Calculations on a neutral Ga vacancy (site 7 of 7) in Ga7PAs6 in R3m (42-atom cell) with r²SCAN yield a calculated largest gap near EF of 0.578 eV and a calculated electronic gap between occupied and empty levels of 0.000 eV.

Calculations on CaMg2Ti2O7 in Imm2 with GGA-PBEsol yield a calculated largest gap near EF of 2.365 eV and a calculated electronic gap between occupied and empty levels of 2.365 eV.

Calculations on Ag incorporated on the Cd sublattice (AgCd) in CdZn3O4 in Pmn21, orthorhombic (1 of 4 replaced) with HSE (remark: doubtful) yield a calculated largest gap near EF of 1.096 eV. As measured, CdZn3O4 (alloy, P63mc) has a band gap of 2.46 eV (film, near-band-edge luminescence).

With rev-vdW-DF2, we obtain for P substituting for Ge in Zr3GeO8 in I-42m (1 in 4) a calculated largest gap near EF of 3.940 eV and a calculated electronic gap between occupied and empty levels of 0.000 eV.

With GGA-PBEsol, we obtain for the neutral vanadium self-interstitial in Ag3VS3Se in R3m, rhombohedral (32-site supercell) a calculated largest gap near EF of 0.206 eV and a calculated electronic gap between occupied and empty levels of 0.000 eV.

With rev-vdW-DF2, we obtain for S incorporated on the I sublattice (SI) (site 2 of 2) in β-BiI (1 of 12 replaced) a calculated largest gap near EF of 0.412 eV and a calculated electronic gap between occupied and empty levels of 0.000 eV. In the lab, BiI (C2/m) shows a band gap of 0.14 eV (ARPES on cleaved).

With HSE, we obtain for Hg incorporated on the Zn sublattice (HgZn) (site 2 of 4) in 8H-ZnS (with 3.12% mercury) a calculated largest gap near EF of 3.042 eV and a calculated electronic gap between occupied and empty levels of 3.042 eV. In the lab, undoped ZnS (8H, P63mc) shows a band gap of 3.83 eV.

Calculations on In2GaAlAs4 in Pm, monoclinic with MGGAC yield a calculated largest gap near EF of 1.415 eV and a calculated electronic gap between occupied and empty levels of 1.415 eV.

Calculations on a neutral vacancy on the P sublattice (VP) (site 2 of 6) in In4GaAlP6 in P3m1, trigonal (48-site supercell) with DD-RSH-CAM yield a calculated largest gap near EF of 0.261 eV and a calculated electronic gap between occupied and empty levels of 0.000 eV.

With GGA-PBEsol, we obtain for a neutral vacancy on the Se sublattice (VSe) (next to 3 Cd and 1 Zn) in Cd3Zn2Se4Te in Imm2, orthorhombic (30-site supercell) (remark: doubtful: it relaxed to a cell whose proportions differ from the given one's by over 8%) a calculated largest gap near EF of 0.920 eV and a calculated electronic gap between occupied and empty levels of 0.920 eV.

With evGW0@PBEsol, we obtain for a neutral K antisite on the Na site (KNa) in KNaS in P4/nmm, tetragonal (24-site supercell) a calculated largest gap near EF of 4.342 eV and a calculated electronic gap between occupied and empty levels of 4.342 eV.

Calculations on a neutral Ba interstitial in BaPbOsO6 in P312 (27-atom cell) with LAK yield a calculated largest gap near EF of 0.239 eV and a calculated electronic gap between occupied and empty levels of 0.239 eV.

With GGA-PBEsol, we obtain for a neutral vacancy on the Al sublattice (VAl) in Al2TeSe4 in I4/m, tetragonal (28-site supercell) (remark: doubtful) a calculated largest gap near EF of 0.929 eV.

With HSE, we obtain for As incorporated on the N sublattice (AsN) (next to 4 Al) in ScAl3N4 in Amm2, orthorhombic (1 of 32 replaced) a calculated largest gap near EF of 3.059 eV and a calculated electronic gap between occupied and empty levels of 3.059 eV.

Calculations on a neutral Li interstitial in ScIn7N8 in C2/m (32-atom cell) with WC yield a calculated largest gap near EF of 0.325 eV and a calculated electronic gap between occupied and empty levels of 0.000 eV.

Calculations on Rb2KAg3Sb2 in R-3m, rhombohedral with mTASK yield a calculated largest gap near EF of 2.308 eV and a calculated electronic gap between occupied and empty levels of 2.308 eV.

Calculations on the neutral Se self-interstitial (Se_i) in HgZnC4N4Se4 in P1, triclinic (28-site supercell) with r²SCAN yield a calculated largest gap near EF of 2.075 eV and a calculated electronic gap between occupied and empty levels of 2.075 eV.

Calculations on a neutral vacancy on the O sublattice (VO) (4-fold site) in ZnTiO3 in P-1, triclinic (30-site supercell) with HSE yield a calculated largest gap near EF of 2.857 eV and a calculated electronic gap between occupied and empty levels of 2.857 eV. Experimentally, undoped ZnTiO3 (R-3) has a band gap of 3.06 eV.

Calculations on Re incorporated on the Ga sublattice (ReGa) in spinel ZnGa2O4 in Fd-3m, cubic (with 25% rhenium) with DD-r2SCANH yield a calculated largest gap near EF of 2.241 eV, a calculated electronic gap between occupied and empty levels of 1.380 eV, a net magnetic moment of the simulation cell (spin only) of 2 μB and a largest local magnetic moment (spin contribution) of 1.903 μB.

Calculations on the neutral Au self-interstitial (Au_i) in MnAuO3 in P21/m, monoclinic (30-site supercell) with HSE (remark: not the ground state) yield a calculated largest gap near EF of 1.346 eV, a calculated electronic gap between occupied and empty levels of 1.346 eV, a net magnetic moment of the simulation cell (spin only) of 25 μB and a largest local magnetic moment (spin contribution) of 4.153 μB.

With HISS, we obtain for Mg5CuO6 in C2/m, monoclinic (remark: doubtful) a calculated largest gap near EF of 4.529 eV.

Calculations on Te incorporated on the Se sublattice (TeSe) in Bi2O2Se in I4/mmm, tetragonal (1 of 5 replaced) with mTASK yield a calculated largest gap near EF of 1.271 eV and a calculated electronic gap between occupied and empty levels of 1.271 eV.

With rSCAN, we obtain for Sc incorporated on the Al sublattice (ScAl) (site 2 of 2) in SrAl4O7 in C2/c, monoclinic (1 of 8 replaced) a calculated largest gap near EF of 4.348 eV and a calculated electronic gap between occupied and empty levels of 4.348 eV. As measured, SrAl4O7 (C2/c) has an optical gap of 5.11 eV (powder, doped with 15% Dy3+, combustion synthesis, UV absorption).

Calculations on 21R-SiC in R3m, rhombohedral with DD-RSH-CAM yield a calculated largest gap near EF of 3.013 eV and a calculated electronic gap between occupied and empty levels of 3.013 eV. Experimentally, it has a band gap of 2.86 eV (21R, exciton energy gap, at 4.2 or 6 K).

Calculations on Ni2SiO4 in Fd-3m with HSE yield a calculated largest gap near EF of 4.656 eV, a calculated electronic gap between occupied and empty levels of 4.656 eV and a largest local magnetic moment (spin contribution) of 1.741 μB. Experiment gives Ni2SiO4 (Pnma) an ordered moment of 2.08 μB (for Ni, 2 K, neutron powder diffraction).

Calculations on CuAlSe2 in P42/m with LDA yield a calculated largest gap near EF of 2.442 eV and a calculated electronic gap between occupied and empty levels of 2.442 eV. When CuAlSe2 (I-42d) is measured, the band gap is 2.67 eV (295 K).

With HSE, we obtain for Ge incorporated on the O sublattice (GeO) (site 1 of 4) in Sr3Sn2O7 in Cmcm, orthorhombic (1 of 14 replaced) a calculated largest gap near EF of 0.805 eV and a calculated electronic gap between occupied and empty levels of 0.805 eV.

Calculations on Pb3SnS2Se2 in P-1, triclinic with HSE yield a calculated largest gap near EF of 0.512 eV and a calculated electronic gap between occupied and empty levels of 0.512 eV.

Calculations on Bi incorporated on the P sublattice (BiP) in zinc-blende GaP (with 6.25% bismuth) with HSE yield a calculated largest gap near EF of 1.833 eV and a calculated electronic gap between occupied and empty levels of 1.833 eV. Measurements on GaP (F-43m) find a band gap of 2.25 eV (p-type).

With HSE12s, we obtain for Ti incorporated on the W sublattice (TiW) (5-fold site) in triclinic La2W2O9 (1 of 4 replaced) a calculated largest gap near EF of 5.158 eV and a calculated electronic gap between occupied and empty levels of 5.158 eV.

With PBE0, we obtain for a neutral vacancy on the S sublattice (VS) in TiSn3S6Se2 in R-3m, rhombohedral (24-site supercell) a calculated largest gap near EF of 1.111 eV and a calculated electronic gap between occupied and empty levels of 1.111 eV.

With HSE, we obtain for AlZn7S5Te3 in P1 (close pair) a calculated largest gap near EF of 1.124 eV and a calculated electronic gap between occupied and empty levels of 1.124 eV.